Simulation summary

At the DD-r2SCANH with spin-orbit coupling level, O3-RhNaO2 shows a calculated band gap of 3.48 eV. Experiment gives it a band gap of 1.8 eV (298 K, UV-vis diffuse reflectance).